Calculated properties

Cu3N (copper nitride) (Pm-3m), biaxial ε∥ = +0.8%, (110) plane / HSE06 (remark: without LO-TO splitting) / top zone-centre optical mode: 666 cm-1 [lab value: Cu3N (cubic anti-ReO3, Pm-3m): highest zone-centre phonon 629.1 cm⁻¹ (film, FTIR reflectivity and transmissivity)]
LiNbO3-type magnesium titanate (R3c) / HSE06 / formation energy: -3.1 eV/atom [lab value: MgTiO3 (R-3): formation enthalpy -1576.2 kJ/mol]